First-principles data

zinc-blende ZnS in F-43m by GW (G₀W₀@PBE) -> calculated bandgap energy 3.42 eV; vs experimental value: band gap 3.7 eV (295 K, optical transmission)
high cristobalite (silica), +2.4% axial strain in the [001] direction by PBE (remark: doubtful) -> harmonic mean of the directional hole effective masses 1.397 m_e
WCoSr2S6 in #225, pressurized to 8 GPa by LDA (remark: doubtful) -> N(E) within ~0.2 eV of E_F 0.509 states/eV per atom, spin polarization P close to the Fermi level 2.95 %
AlGaN2 in #31 by PBE -> bulk elastic modulus 183 GPa
TaNb in Cmmm by PBEsol -> lowest optical phonon frequency at Γ (imaginary shown as negative) 116.9 cm-1
spinel copper cobalt sulfide, pressurized to 1.5 GPa by LDA -> N(E) within ~0.4 eV of E_F 0.483 states/eV per atom
WMoSe2Te2 in P-6m2, +2% uniaxial strain along [11-20] by rev-vdW-DF2 -> volume per atom 23.1 Å³/atom
LiMo3O4 in Cmmm, at 20 GPa by PBE -> N(E) within ~0.2 eV of E_F 0.465 states/eV per atom